Simulation summary

Li1 Ni1 O2 (space group P4/mmm), using the LiTiO$_2$ cell parameters by LAK (remark: doubtful) → largest single-site spin moment (m$_{max}$) 1.433 μB
rock-salt FeN, using the VN cell parameters by hybrid DFT (HSE06) → largest single-site spin moment (m$_{max}$) 3.809 μB
ReO3-type FeF$_3$ (space group Pm$\bar{3}$m), (001) plane strained biaxially by +0.8% by DFT-PBEsol → largest single-site spin moment (m$_{max}$) 3.908 μB, elastic strain energy 1.288 meV per atom, ⟨σ$_∥$⟩ (tension positive) 1.898 GPa [expt.: unstrained FeF3 (pyrochlore, Fd-3m): ordered moment = 3.32 μB (for Fe, neutron diffraction)]
Fe1 Li1 O7 Sb2 (space group C2) by PBE+U → largest single-site spin moment (m$_{max}$) 4.300 μB
La2TiGaO6 (space group P4/mmm), at 20 GPa by r2SCAN+D3(BJ)-ATM → largest single-site spin moment (m$_{max}$) 0.345 μB
Cr1 Ge2 K3 O7 (space group C2/c) by PBE+U → largest single-site spin moment (m$_{max}$) 2.920 μB
Lu1 Si2 V1 (space group Cmmm) by DFT-PBE → largest single-site spin moment (m$_{max}$) 0.870 μB
Co1 P1 V2 (space group I$\bar{4}$) by DFT-PBE → largest single-site spin moment (m$_{max}$) 0.000 μB
Mn1 P1 S3 (space group C2/m), (001) plane strained biaxially by +2% by DFT (r2SCAN) → largest single-site spin moment (m$_{max}$) 4.280 μB [expt.: unstrained Mn1 P1 S3 (monoclinic layered, antiferromagnetic, C2/m): ordered moment = 4.43 μB (for Mn, neutron powder diffraction)]
Mn4 Ni5 Sc1 Sn5 (space group R3m) by DFT-PBE → largest single-site spin moment (m$_{max}$) 3.460 μB
titanite-type MnSi$_2$O$_5$, alternating spin-up and spin-down (001) planes by PBEsol+U → largest single-site spin moment (m$_{max}$) 4.636 μB
Bi2 I1 O4 Pr1 (space group P4/mmm), pressurized to 16 GPa by hybrid DFT (HSE06) → largest single-site spin moment (m$_{max}$) 1.899 μB